With RPBE, we obtain for AlB2-type HfB2 a single-crystal elastic constant C33 of 426 GPa, a single-crystal elastic constant C44 of 247 GPa and a single-crystal elastic constant C66 of 256 GPa. Calculations on cubic RbBH4 (F-43m, No. 216) with r2SCAN+D3 yield a single-crystal elastic constant C33 of 39.6 GPa, a single-crystal elastic constant C44 of 5.8 GPa and a single-crystal elastic constant C66 of 5.8 GPa. Calculations on Nb1 Se3 (P2_1/m, No. 11) with optB88-vdW yield a single-crystal elastic constant C33 of 87.6 GPa, a single-crystal elastic constant C44 of 29.9 GPa and a single-crystal elastic constant C66 of 16.4 GPa. Calculations on brucite Mg(OH)2 (P-3m1, No. 164) with revTPSS yield a single-crystal elastic constant C33 of 53.2 GPa, a single-crystal elastic constant C44 of 26.2 GPa and a single-crystal elastic constant C66 of 56.7 GPa. Experiment gives it a C33 of 46.3 GPa (brucite, trigonal, single crystal, 300 K, Brillouin scattering) and a C44 of 21.7 GPa (brucite, trigonal, single crystal, 300 K, Brillouin scattering). Calculations on rhombohedral Sb (R-3m) with optB88-vdW yield a single-crystal elastic constant C33 of 36.9 GPa, a single-crystal elastic constant C44 of 29.1 GPa and a single-crystal elastic constant C66 of 33.8 GPa. Experiment gives it a C33 of 42.7 GPa (single crystal, 293 K, ultrasonic), a C44 of 39.3 GPa (single crystal, 295 K) and a C66 of 34.2 GPa (single crystal, ultrasonic pulse echo). Calculations on TbN (Fm-3m) with SCAN yield a single-crystal elastic constant C33 of 356 GPa, a single-crystal elastic constant C44 of 127 GPa and a single-crystal elastic constant C66 of 127 GPa. Calculations on Ca5 F1 O12 P3 (P6_3/m, No. 176) with r²SCAN yield a single-crystal elastic constant C33 of 193 GPa, a single-crystal elastic constant C44 of 35.6 GPa and a single-crystal elastic constant C66 of 51.5 GPa. In the lab, it shows a C33 of 180.5 GPa (fluorapatite, single crystal, 298 K, natural crystal, ultrasonic pulse superposition), a C44 of 41.5 GPa (fluorapatite, sonic velocity) and a C66 of 49.5 GPa (fluorapatite, sonic velocity). Calculations on scheelite-type CaWO4 with optB86b-vdW yield a single-crystal elastic constant C33 of 130 GPa, a single-crystal elastic constant C44 of 32.3 GPa and a single-crystal elastic constant C66 of 38.7 GPa. As measured, it has a C33 of 127 GPa (tetragonal, single crystal, 298 K), a C44 of 33.5 GPa (tetragonal, single crystal, 298 K) and a C66 of 38.7 GPa (tetragonal, single crystal, 298 K). With AM05, we obtain for delta′-LiAl3 a single-crystal elastic constant C33 of 139 GPa, a single-crystal elastic constant C44 of 44.6 GPa and a single-crystal elastic constant C66 of 44.6 GPa. Calculations on Mg48Si34O85(OH)62 (Pm) with PBE+D3 (remark: it relaxed far from the starting structure) yield a single-crystal elastic constant C33 of 177 GPa, a single-crystal elastic constant C44 of 65.7 GPa and a single-crystal elastic constant C66 of 17.7 GPa. Calculations on B4 W1 (P6_3/mmc, No. 194) with r2SCAN0 yield a single-crystal elastic constant C33 of 1081 GPa, a single-crystal elastic constant C44 of 188 GPa and a single-crystal elastic constant C66 of 232 GPa. With SCAN, we obtain for tetragonal zircon BiVO4 (I4_1/amd, No. 141) a single-crystal elastic constant C33 of 287 GPa, a single-crystal elastic constant C44 of 36.9 GPa and a single-crystal elastic constant C66 of 8.7 GPa. Calculations on Ba1 O11 V6 (P6_3/mmc, No. 194) with r²SCAN yield a single-crystal elastic constant C33 of 290 GPa, a single-crystal elastic constant C44 of 96.9 GPa and a single-crystal elastic constant C66 of 89.5 GPa. Calculations on Mn3 O4 (I4_1/amd, No. 141) with SCAN yield a single-crystal elastic constant C33 of 170 GPa, a single-crystal elastic constant C44 of 50.5 GPa and a single-crystal elastic constant C66 of 27.4 GPa. With r2SCAN+rVV10, we obtain for Mg2Si (Fm-3m) a single-crystal elastic constant C33 of 129 GPa, a single-crystal elastic constant C44 of 50.9 GPa and a single-crystal elastic constant C66 of 50.9 GPa. Experiment gives it a C44 of 46.4 GPa. Calculations on diamond cubic Si (Fd-3m, No. 227) with r²SCAN yield a single-crystal elastic constant C33 of 169 GPa, a single-crystal elastic constant C44 of 82.3 GPa and a single-crystal elastic constant C66 of 82.3 GPa. When it is measured, the C33 is 166.1 GPa (single crystal, sample axes, axes 1 and 2 not cube axes, laser ultrasonics group velocity) and the C44 is 80 GPa (single crystal, 300 K). With r²SCAN, we obtain for cubic HgTe (F-43m, No. 216) a single-crystal elastic constant C33 of 50.2 GPa, a single-crystal elastic constant C44 of 20.4 GPa and a single-crystal elastic constant C66 of 20.4 GPa. When it is measured, the C44 is 21.1 GPa (zinc blende, 300 K). Calculations on CsCl-type TlCl with HSEsol yield a single-crystal elastic constant C33 of 48.0 GPa, a single-crystal elastic constant C44 of 10.1 GPa and a single-crystal elastic constant C66 of 10.1 GPa. Experiment gives it a C44 of 7.69 GPa (cubic, single crystal, 298 K). Calculations on chalcopyrite CuGaS2 with PBE+D3 yield a single-crystal elastic constant C33 of 115 GPa, a single-crystal elastic constant C44 of 50.7 GPa and a single-crystal elastic constant C66 of 51.4 GPa. Calculations on AlB2-type TaB2 (P6/mmm, No. 191) with revPBE+D3 yield a single-crystal elastic constant C33 of 476 GPa, a single-crystal elastic constant C44 of 244 GPa and a single-crystal elastic constant C66 of 255 GPa. Calculations on gray tin (Sn) with vdW-DF-cx yield a single-crystal elastic constant C33 of 60.3 GPa, a single-crystal elastic constant C44 of 27.1 GPa and a single-crystal elastic constant C66 of 27.1 GPa. In the lab, it shows a C44 of 36 GPa (gray tin (α), single crystal). Calculations on Li1 N3 (C2/m, No. 12) with revPBE yield a single-crystal elastic constant C33 of 127 GPa, a single-crystal elastic constant C44 of 4.7 GPa and a single-crystal elastic constant C66 of 8.4 GPa. With rVV10, we obtain for ZrB12 (Fm-3m) a single-crystal elastic constant C33 of 432 GPa, a single-crystal elastic constant C44 of 253 GPa and a single-crystal elastic constant C66 of 253 GPa. Measurements on it find a C44 of 265 GPa (low-temperature measurement). With HSE06+D3, we obtain for V2GeC (P63/mmc) a single-crystal elastic constant C33 of 393 GPa, a single-crystal elastic constant C44 of 222 GPa and a single-crystal elastic constant C66 of 102 GPa. With SCAN, we obtain for Ti2GeC MAX phase (P6_3/mmc, No. 194) a single-crystal elastic constant C33 of 318 GPa, a single-crystal elastic constant C44 of 129 GPa and a single-crystal elastic constant C66 of 114 GPa. Calculations on Eu3 Fe5 O12 (Ia-3d, No. 230) with B3LYP yield a single-crystal elastic constant C33 of 252 GPa, a single-crystal elastic constant C44 of 73.5 GPa and a single-crystal elastic constant C66 of 73.5 GPa. As measured, it has a C44 of 76.2 GPa (ultrasonic velocities). With r²SCAN, we obtain for R-phase BiFeO3 a single-crystal elastic constant C33 of 152 GPa, a single-crystal elastic constant C44 of 32.7 GPa and a single-crystal elastic constant C66 of 51.1 GPa. When it is measured, the C44 is 40 GPa (by acoustic pump-probe spectroscopy, on a single crystal). Calculations on rock-salt BaO (Fm-3m, No. 225) with revPBE+D3 yield a single-crystal elastic constant C33 of 124 GPa, a single-crystal elastic constant C44 of 34.2 GPa and a single-crystal elastic constant C66 of 34.2 GPa. Experimentally, it has a C44 of 34 GPa (single crystal, single-crystal ultrasonics). With LAK, we obtain for hcp Dy (P63/mmc) a single-crystal elastic constant C33 of 87.2 GPa, a single-crystal elastic constant C44 of 28.9 GPa and a single-crystal elastic constant C66 of 28.7 GPa. Experiment gives Dy (P63/mmc) a C33 of 78.6 GPa (hexagonal, single crystal, 298 K), a C44 of 24.3 GPa (single crystal) and a C66 of 26.4 GPa (hexagonal, single crystal, 4.2 K). With vdW-DF-cx, we obtain for TmZn (Pm-3m) a single-crystal elastic constant C33 of 101 GPa, a single-crystal elastic constant C44 of 50.9 GPa and a single-crystal elastic constant C66 of 50.9 GPa. Measurements on it find a C44 of 52.2 GPa (300 K). Calculations on sillenite Bi12SiO20 with BLYP yield a single-crystal elastic constant C33 of 77.8 GPa, a single-crystal elastic constant C44 of 8.3 GPa and a single-crystal elastic constant C66 of 8.3 GPa. As measured, it has a C44 of 24.7 GPa (cubic, single crystal, 298 K). Calculations on zinc-blende ZnSe (F-43m) with optB88-vdW yield a single-crystal elastic constant C33 of 80.4 GPa, a single-crystal elastic constant C44 of 36.8 GPa and a single-crystal elastic constant C66 of 36.8 GPa. When it is measured, the C44 is 44.1 GPa (298 K).